compound  space group  case  functional  remark  result  measured
BiCsH6Mg  P3m1  -  DFT-PBEsol  -  heat of formation 0.1 eV atom⁻¹  -
hexagonal GeSb2Te4  -  -  LAK  doubtful  electronic density of states near the Fermi level (within about 0.2 eV) 0.303 states/eV per atom  -
YCu  Pm-3m  -  DFT-PBEsol  -  electronic density of states near the Fermi level (within about 0.2 eV) 0.582 states/eV per atom; mean magnitude of the group velocity on the Fermi surface 5.840 10⁵ m/s; temperature of fusion (T_fus) 1217 K  melting point 1220 K (B2)
sapphire (Al2O3)  -  -  RPBE  -  c33 452.8 GPa; c44 135.6 GPa  C33 496 GPa (sapphire, single crystal), C44 147.39 GPa (trigonal, single crystal, 300 K)
Ni6BAs2  P-62m  -  DFT (LDA)  without LO-TO splitting  maximum zone-center phonon frequency (no LO-TO splitting) 536 cm^-1  -
Al4CuRu  P4/nmm  -2% (001) biaxial strain  DFT-PBE  -  computed bandgap energy 0.0 eV  -
AlGa5N6  P3m1  +1.2% (0001) biaxial strain  GW (G0W0 from PBE)  -  computed bandgap energy 3.2 eV  -
RuCoNi  C2/m  +3% uniaxial strain along [010]  DFT-r2SCAN  -  average volume per atom 12 Å3/atom  -
As2Ni2S3Se3  R3  in the Ni2P2S3Se3 lattice  r2SCAN+rVV10  -  electronic density of states near the Fermi level (within about 0.2 eV) 0.711 states/eV per atom  -
HfO4Zr  Pmmn  +1.6% [001] uniaxial strain  PBE0@PBE  -  computed bandgap energy 7.0 eV  -
O2Zr  Pca21  -  DFT-PBE  -  average volume per atom 12 Å3/atom  volume 11.28 Å³/atom (diffraction)
GeHfMg2O6  R3  +0.75% (0001) biaxial strain  HSE06@PBE  -  computed bandgap energy 5.3 eV  -